Simulation summary

compound, symmetry, case, measured, theory, remark, volume [Å^3/atom]
Hg0.633Ti0.367Se, P1, random alloy, -, r2SCAN+rVV10, "The cell didn't keep the structure that is given, since its atoms moved up to 3.6 Å from their sites and it was strained by 6%, so its values are those of a distorted form", 26.3
Ag8 In1, I4/mmm, -, -, DFT (r2SCAN), -, 17.8
Sc0.75Mn0.25Se, Fm-3m, substitutionally disordered alloy, -, DFT (r2SCAN), -, 20.3
Ge0.233Y0.767Te, Imm2, substitutionally disordered alloy, -, r2SCAN+rVV10, "The cell didn't keep the structure that is given, since its atoms moved up to 2.2 Å from their sites and it was strained by 7%, so its values are those of a distorted form", 30.9
W(Te0.3665Se0.6335)2, P63/mmc, substitutionally disordered alloy, -, r2SCAN+rVV10, -, 22.7
RuAl0.5Ga0.5, Pm-3m, random alloy, -, DFT (r2SCAN), -, 13.4
Al4 O7 Sn1, Pmn21, -, -, DFT (r2SCAN), -, 13.5
Se1 Ta1 Ti1, P4/nmm, -, -, r2SCAN+rVV10, -, 18.5
half-Heusler MnNiSb, F-43m, -, volume = 17.23 Å³/atom (diffraction), DFT (r2SCAN), -, 17.0
Sr3Fe2O8, C2/m, -, -, DFT (r2SCAN), -, 13.7
Cu2ZnGeTe3.917S0.083, I-4, substitutionally disordered alloy, -, r2SCAN+rVV10, -, 26.6
herzenbergite (SnS), -, -, volume = 24.31 Å³/atom (diffraction), r2SCAN+rVV10, -, 24.6